When Cs2BaZn2Te4 (C2/m, #12) is calculated with r2SCAN, the calculated bandgap is 1.6 eV.
We ran DD-r2SCANH on CuCNS (P63mc) (-4.5% uniaxial strain along [11-20], other dimensions held) and found that its calculated bandgap is 3.8 eV. Experiment gives unstrained CuCNS (P63mc) a band gap of 3.6 eV.
We ran B3PW91 on Hg4S3Se (P-4m2) and found that its calculated bandgap is 0.5 eV.
We ran HSE06 on HfSe (P63/mmc) and found that its calculated bandgap is 0.0 eV.